{"formula": "A15 Mo3Ge", "sg": "Pm-3n", "xc": "GGA-PBEsol", "unit cell dimension a [Å]": 4.9077, "experiment": "a = 4.933 Å (polycrystal)"}
{"formula": "amorphous In-Ga-Zn oxide (In:Ga:Zn = 4:1:1)", "case": "O atom (bonded to 1 In and 2 Ga at 1.81 to 2.35 Å), defect-free, quenched sample 2", "xc": "r2SCAN with semicore states", "remark": "such values missed their lab check; a learned potential made the glass", "¹⁷O quadrupole coupling constant (C_Q) [MHz]": 4.74}
{"formula": "cleavage of the Ge–Si bond by aqueous OH⁻ in the GeH(SiH3)(OH)-SiH3 cluster model of SiGe", "case": "3 further explicit waters, etchant at 1 mol/L, associative path", "xc": "PBE0-D3(BJ)/SMD//B3LYP-D4", "remark": "this method missed its lab check", "ΔGRC relative to isolated reactants (T = 25 °C) [kJ mol⁻¹]": 7.6, "ΔG‡(TS1) vs. separated reactants (Ge–O formation + H transfer, 25 °C) [kJ mol⁻¹]": 38.8, "G(first intermediate, adduct) − G(separated reactants) at 25 °C [kJ mol⁻¹]": 37.0, "free energy of the second transition state (Ge–Si bond breaking) relative to the isolated reactants at 25 °C [kJ mol⁻¹]": 84.0, "free energy of intermediate 2, with the bond cleaved and a new group on the centre, relative to the isolated reactants at 25 °C [kJ mol⁻¹]": 77.9, "Gibbs free energy of TS3 (H transfer) relative to the separated reactants at 25 °C [kJ mol⁻¹]": 83.5}
{"formula": "Ge–Ge bond oxidation in GeH(GeH3)(OH)-GeH3 (a germanium cluster model) by H2O2 in aqueous solution", "case": "3 further explicit waters, etchant at 1 mol/L, multistep oxidation", "xc": "ωB97M-V/SMD//B3LYP-D4", "remark": "this method missed its lab check; ωB97M-V's barriers for Ge and SiGe are far above those from measured etch rates", "free energy of activation ΔG_act (25 °C, max. rise from reactants or any prior minimum) [kJ mol⁻¹]": 150.3, "log10 of the pseudo-first-order Eyring rate constant per bond in s⁻¹ at 25 °C and 1 mol/L etchant": -13.5, "log_10 of the per-bond second-order Eyring rate constant (M⁻¹ s⁻¹) at 25 °C in the dilute limit": -13.5}
{"formula": "the aqueous cleavage of the Ge-O bond of Ge(OH)3-OSi(OH)3 (a cluster model of SiGe's oxide) by HF with H3O⁺", "case": "3 further explicit waters, etchant at 1 mol/L, its parts already together, associative path", "xc": "LC-ωPBE-D3(BJ)/SMD//B3LYP-D4", "remark": "this method missed its lab check", "product-complex free energy at 25 °C, referenced to the free reactants [kJ mol⁻¹]": 26.4}
{"formula": "InGaZnO4 in the amorphous phase", "case": "O atom (neighbours Ga at 1.85 Å (which has 3 O), Ga at 1.89 Å (4 O), In at 2.13 Å (6 O); 3.24 Å from the defect) at an O vacancy (charge +1; the missing O was bonded to 2 Ga and 1 Zn; nearest metals Ga at 2.3 Å, Zn at 2.7 Å, Ga at 3.2 Å, Ga at 3.3 Å and Zn at 3.5 Å)", "xc": "r²SCAN", "remark": "a learned potential made the glass; this form is never the stable one in HSE06", "s-orbital spin population in the atom's PAW sphere [electrons]": 0.005, "p-projected spin density integrated over the atomic PAW sphere [electrons]": 0.053}
{"formula": "wurtzite AlN with Zn on 33.3% of the cation sites and V on 16.7% of the cation sites", "case": "stress-free, one quasi-random Al24Zn16V8N48 cell, uniform polarization reversal through the layered hexagonal structure", "xc": "r²SCAN", "remark": "not checked against measurements", "ferroelectric switching barrier [meV per formula unit]": 190.0, "energy of the polarization-reversed state with respect to the starting state, for a fixed dopant arrangement [meV per formula unit]": 2.0, "Ps along c (ΔP/2) [μC cm⁻²]": 133.6}
{"formula": "amorphous Al2O3 with 7.2 OH per nm²", "case": "reaction [C4H12NSi]* + Mo(PhEt)2 → [C4H12NSi]Mo(PhEt)* + PhEt (Mo(PhEt)2 = bis(ethylbenzene)molybdenum) at a full inhibitor layer of bis(dimethylamino)dimethylsilane (bound by SiMe2(NMe2)2 + H* → SiC4H12N* + C2H7N; 1.8 per nm²), 1.11 nm² cell", "xc": "HSE06-D3(BJ)//r2SCAN+rVV10", "remark": "not checked against measurements; one patch of a glass that a learned potential made; the slab has a lower form", "net reaction energy with reactants and products at infinite separation [eV]": 1.94}
{"formula": "Ca3Ga5", "sg": "Cmcm", "case": "r2SCAN structure, axes a < b < c", "xc": "r2SCAN + Boltzmann transport with a constant mean free path", "remark": "this method missed its lab check; so anisotropic that a polycrystal's value can lie far from the mean", "1/(e·abs(mean RH)) at 295 K [×10²² cm⁻³]": 1.38, "Hall mobility μH at 295 K per nanometer of mean free path [cm2/V·s]": 1.41}
{"formula": "wurtzite AlN co-doped with Zn on 2.08% of cation sites and O on 2.08% of anion sites", "case": "stress-free, one quasi-random Al47ZnN47O cell, lowest unconstrained path found for polarization reversal in 48 formula units", "xc": "LDA", "remark": "not checked against measurements", "ferroelectric switching barrier [meV per formula unit]": 93.2}
{"formula": "ordered Hf0.5Zr0.5O2", "sg": "Pc", "case": "Fe(Hf) defect, polar orthorhombic phase, Hf and Zr in alternate (001) planes, charge +2, spin 2, about C1 symmetry, nucleus: O with 1 Fe at 1.85 Å, 2 Zr at 2.19 to 2.65 Å and 1 Hf at 2.35 Å, 1.85 Å from the atom with the most spin", "xc": "DD-PBE0 on HSE06 geometries", "remark": "a lower, rearranged state exists; the ground state is unsure", "¹⁷O hyperfine coupling (Axx + Ayy + Azz)/3 [MHz]": -3.04, "anisotropic ¹⁷O hyperfine coupling constant b (A∥ = a + 2b) [MHz]": 5.22, "e²qQ/h for ¹⁷O [MHz]": -6.65, "integrated spin magnetization in the atom's Voronoi volume [electrons]": 0.028}
{"formula": "methylated a-SiO2 slab modeling SiOCH, bearing 2.8 Si-CH3 groups and 1.4 OH groups per nm²", "case": "(2,4-dimethylpentadienyl)(ethylcyclopentadienyl)ruthenium adsorbed on a full inhibitor layer of (dimethylamino)trimethylsilane (bound by SiMe3(NMe2) + H* → SiC3H9* + C2H7N; 0.7 per nm²), 1.45 nm² cell, gas at 10 Pa", "xc": "transition-state theory on optB88-vdW//r2SCAN+rVV10", "remark": "not checked against measurements; one patch of a glass that a learned potential made; the slab may have a lower form; with estimated vibrations", "base-10 logarithm of the equilibrium fractional coverage of the intact adsorbate at 250 °C, without reactions": -7.0}
{"formula": "dissociative ionization of gaseous SF5Br into SF5 + Br⁺ + 2 e⁻ by electron impact", "xc": "ωB97M-V//ωB97X-D3(BJ)", "remark": "not checked against measurements", "thermodynamic threshold energy at 0 K [eV]": 13.53}
{"formula": "a shorted capacitor of tetragonal (P4mm) BaTiO3 (001) between RuO2-ended SrRuO3(001) electrodes", "case": "17 cation planes thick, ending in BaO, at -2% biaxial strain, cubic perovskite SrRuO3 strained to fit the film, abrupt single-domain model, planes counted from the interface that the polarization points away from", "xc": "r2SCAN+rVV10", "remark": "not checked against measurements", "layer-resolved out-of-plane cation–anion polar shift (cation layer 7) [Å]": 0.13, "layer-resolved out-of-plane cation–anion polar shift (cation layer 8) [Å]": 0.15, "layer-resolved out-of-plane cation–anion polar shift (cation layer 9) [Å]": 0.13, "layer-resolved out-of-plane cation–anion polar shift (cation layer 10) [Å]": 0.15, "layer-resolved out-of-plane cation–anion polar shift (cation layer 11) [Å]": 0.13, "layer-resolved out-of-plane cation–anion polar shift (cation layer 12) [Å]": 0.15}
{"formula": "the gas-phase dissociative ionization e⁻ + CoCl2(C2H4) → CoCl2⁺ + C2H4 + 2 e⁻", "xc": "ωB97M-V//ωB97X-D3(BJ)", "remark": "not checked against measurements", "thermodynamic threshold energy at 0 K [eV]": 11.35}
{"formula": "Cl-terminated Si(001)-(2×1) stepped surface whose SB step edges are rebonded", "case": "reaction SiH2(g) + Cl* → SiH2Cl* (insertion in a surface bond) at a surface Si atom that is rebonded to a step, 4.73 nm² cell", "xc": "r2SCAN+rVV10", "remark": "not checked against measurements; a higher saddle may lie on the way", "Ea from the adsorbed state [eV]": 1.26}
{"formula": "gaseous 1,3-C4F6⁻", "case": "doublet, anion of: hexafluoro-1,3-butadiene", "xc": "ωB97X-D3(BJ)", "minimum C-F bond length [Å]": 1.353, "longest C–F bond length [Å]": 1.386, "shortest C–C bond length [Å]": 1.380, "longest C–C bond [Å]": 1.392}
{"formula": "AsH3 on O-precovered Ru(0001) (quarter monolayer, hcp hollows, 2×2 periodicity)", "case": "coverage 0.99 per nm², intact", "xc": "r2SCAN+rVV10", "remark": "at best metastable, as a reacted form is lower in r2SCAN+rVV10", "substrate deformation energy E_def,sub [eV]": 0.03, "molecular deformation energy on adsorption [eV]": 0.10, "adsorbate-slab interaction energy, excluding deformation energies [eV]": -1.77, "ΔEc,nl on adsorption (nonlocal dispersion term) [eV]": -0.31, "zero-point energy change upon adsorption (ΔZPE) [eV]": 0.08, "highest adsorbate harmonic frequency [1/cm]": 2229}
{"formula": "TiN(001)/amorphous SiO2/TiN(001) with an excess of 1.7 O atoms nm⁻²", "case": "N atom (bonded to 1 Si at 1.71 Å and 5 Ti at 2.19 to 2.68 Å; 0.5 Å outside the electrode's outer plane) in a stack", "xc": "LAK ΔSCF on r2SCAN geometries", "remark": "atoms' shifts narrowly missed their lab check; one small model of the interface", "N 1s binding energy relative to the Fermi level, calibrated to one measured line [eV]": 397.33, "N 1s chemical shift from the mean binding energy in the electrode interior [eV]": 0.16}
{"formula": "AlN", "case": "As(N) defect, charge +3, spin 1/2, about C1 symmetry, nucleus: Al with 4 N at 1.86 to 1.91 Å, 4.97 Å from the atom with the most spin", "xc": "r2SCAN on HSE06 geometries", "integrated spin magnetization in the atom's Voronoi volume [electrons]": 0.008}
{"formula": "zinc-blende-type Al0.75Sc0.25N alloyed with In at a cation fraction of 16.7%", "case": "stress-free, one quasi-random Al28Sc12In8N48 cell", "xc": "r2SCAN+rVV10", "remark": "not checked against measurements", "energy difference from the wurtzite phase, E − E_wurtzite [meV per formula unit]": 82.1}
{"formula": "freestanding (100)-oriented film of rocksalt MgO (Fm-3m, 8 cation layers thick)", "case": "2×2 cell, with 5 H2O taken up on each face per 35 Å² cell", "xc": "r2SCAN+rVV10", "remark": "not checked against measurements", "average cation Bader charge in cation layer 1 from the surface (averaged over both surfaces) [e]": 1.68, "average cation Bader charge in cation layer 2 from the surface (averaged over both surfaces) [e]": 1.67, "average cation Bader charge in cation layer 3 from the surface (averaged over both surfaces) [e]": 1.67, "average cation Bader charge in cation layer 4 from the surface (averaged over both surfaces) [e]": 1.67}
{"formula": "aqueous-phase water attack on the phosphosilicate glass (PSG) model cluster PO(OH)2-OPO(OH)2 with rupture of the P–O bond", "case": "3 further explicit waters, in pure water, an alternative to the lowest path found, dissociative path", "xc": "ωB97M-V/SMD//B3LYP-D4", "remark": "this method missed its lab check; rough, as a constrained structure stands in for a saddle", "free energy of activation ΔG_act (25 °C, max. rise from reactants or any prior minimum) [kJ mol⁻¹]": 128.2}
{"formula": "the aqueous cleavage of the Si-O bond of SiH2(SiH3)-OH (a cluster model of silicon) by HF", "case": "3 further explicit waters, etchant at 1 mol/L, associative path", "xc": "ωB97M-V/C-PCM//B3LYP-D4", "remark": "this method missed its lab check; no saddle was found, so a constrained structure stands in for it", "ΔG(TS3, Si–O cleavage) vs. separated reactants at 25 °C [kJ mol⁻¹]": 16.8}
{"formula": "the gas-phase ion-pair formation e⁻ + SeF → Se⁺ + F⁻ + e⁻", "xc": "r2SCAN-D4//ωB97X-D3(BJ)", "remark": "not checked against measurements", "thermodynamic threshold energy at 0 K [eV]": 9.98}
{"formula": "monoclinic HfO2", "case": "N(i) defect, in its lowest form at each charge", "xc": "r²SCAN", "remark": "the supercell may bias an open shell's anisotropy; not checked against measurements", "change in formation energy per unit tensile biaxial strain in the (001) plane for charge state +2 with the Fermi level at the valence band maximum [meV/%]": -106, "linear coefficient of E_f(ε) for uniaxial stress in the [100] direction, ε > 0 in tension, charge state +2, εF at the VBM [meV/%]": 9}
{"formula": "an isolated pair of neutral Ne and Fe atoms", "case": "lowest electronic state found", "xc": "scalar-relativistic r2SCAN", "HOMO level at 0.15 Å separation [eV]": -5.81, "HOMO level at 0.2 Å separation [eV]": -5.72, "HOMO level at 0.25 Å separation [eV]": -5.85, "HOMO level at 0.3 Å separation [eV]": -6.04, "HOMO level at 0.35 Å separation [eV]": -4.86, "HOMO level at 0.4 Å separation [eV]": -5.86}
{"formula": "antipolar Pbca polymorph of HfO2 co-substituted with gadolinium (6.25% of metal sites) and scandium (6.25% of metal sites) and compensated by oxygen vacancies (3.12% of oxygen sites)", "case": "stress-free, one quasi-random Hf28Gd2Sc2O62 cell", "xc": "GGA-PBEsol", "remark": "not checked against measurements", "energy above the polar orthorhombic phase (Pca2_1) [meV per formula unit]": -5.5}
{"formula": "Pb-doped m-HfO2 (P21/c), 3.12 cat% Pb, with 1.56% compensating O vacancies", "case": "stress-free, one quasi-random Hf31PbO63 cell", "xc": "HSE06 on r2SCAN+rVV10 geometries", "remark": "not checked against measurements", "energy above the polar orthorhombic phase (Pca2_1) [meV per formula unit]": -52.1}
{"formula": "gaseous GeH2I2", "case": "name: diiodogermane", "xc": "PBE0-D3(BJ)//ωB97X-D3(BJ)", "remark": "not checked against measurements; probably a little low, as the bonds to iodine come out too short", "vertical electron affinity [eV]": 0.45, "first VDE of the corresponding monoanion [eV]": 2.77}
{"formula": "gas-phase dissociative electron attachment e⁻ + Zr(CF3)(OMe)3 → Zr(CF3)(OMe)2 + OCH3⁻", "xc": "ωB97M-V//ωB97X-D3(BJ)", "remark": "not checked against measurements", "thermodynamic threshold energy at 0 K [eV]": 3.41}
{"formula": "aqueous half-reaction [FeF(H2O)5]²⁺ + e⁻ ⇌ [FeF(H2O)5]⁺", "xc": "r2SCAN-D4/SMD//B3LYP-D4 with no outer waters and a literature proton hydration energy", "remark": "the same calculation in ωB97M-V/SMD missed its lab check; the method's mean absolute error on like measurements is 0.26 V", "standard reduction potential E° versus the standard hydrogen electrode [V]": 0.61}